compound  symmetry  system  method  V/N [Å³ per atom]  experiment
ReB2-type B2Ru  P63/mmc  +1% uniaxial strain parallel to [0001]  PET-OMAD-S (machine-learned potential)  9  unstrained B2Ru (Pmmn): volume 8.97 Å³/atom (diffraction)